Computed values

formula	space group	system	lab value	method	remark	result
tetragonal yttrium monoselenide (YSe)	I4/mmm, #139	I_Se center, (001)-oriented, in-plane biaxial strain of -2.4%, 1 of 16 sites doped	-	DFT (r2SCAN)	doubtful: it includes the strain energy of another functional's geometry	substitution energy 3.33 eV
tetragonal Hf2Au	I4/mmm, #139	(0 0 1) facet, 17.3 Å slab	-	DFT-PBEsol	-	mean distance to the nearest neighbour 2.920 Å; distance between the film's outermost nuclei 15.10 Å; shortest distance between two atoms 2.909 Å
SnSiO4	Cmmm	-	-	rigid-ion Morse (force field)	-	volume 10.1 Å³/atom
rhombohedral Al2NP	R3m, #160	-	-	r2SCAN+rVV10	-	shear modulus (Hill average) 66.09 GPa; Young's modulus (Hill average) 168.2 GPa; elastic constant C11 213.8 GPa; elastic constant C12 70.98 GPa; elastic constant C13 62.13 GPa
GeSb	Fm-3m	(001) surface, 8.6 Å film	-	DFT (LDA)	-	surface energy 0.49 J/m2
cubic MoAl12	Im-3, #204	neutral Mo_Al center, 26 atoms/cell	-	DFT (LDA)	-	density of states within about 0.4 eV of the Fermi level 0.401 states/eV per atom
orthorhombic TaWMo	Fmm2, #42	(0 1 0) facet, 11.5 Å slab	-	DFT-PBE	-	density of states within about 0.2 eV of the Fermi level 0.721 states/eV per atom
Y2C2IBr	-	neutral Br-on-I antisite in a sheet, 24-atom cell, from the pure elements	-	DFT-PBE	-	defect formation energy -0.66 eV
CdInAlO4	R3m	(11-20) surface, 5.0 Å film	-	PW91	-	ionization energy 5.57 eV
Rb2S	Pnma	(010) surface, 5.0 Å film	-	DFT-PBEsol	-	mean distance to the nearest neighbour 3.122 Å; distance between the film's outermost nuclei 2.900 Å; shortest distance between two atoms 3.121 Å
indium(III) antimonide-I	-	(1 1 0) facet, 4.7 Å slab	ionisation energy = 4.77 eV (single crystal, (110) face, photoelectric threshold)	revPBE	-	ionization energy 4.71 eV
baddeleyite-type titania	-	(0 0 1) facet, 7.4 Å slab	TiO2 (P42/mnm): ionisation energy = 7.36 eV (single crystal, (001) face, photoelectron spectroscopy)	DFT-PBE	-	ionization energy 7.68 eV